monoclinic NiO<sub>10</sub>P<sub>2</sub>V<sub>2</sub> (space group P2<sub>1</sub>/c, No. 14); PBE+U; net magnetic moment μ 0.27 Bohr magnetons per atom
monoclinic Cu<sub>2</sub>O<sub>7</sub>V<sub>2</sub> (space group C2/m, No. 12); PET-OMat-S (machine-learned potential); volume 15.0 Å3/atom [lab value: Cu2O7V2 (Fdd2): volume = 12.67 Å³/atom (diffraction)]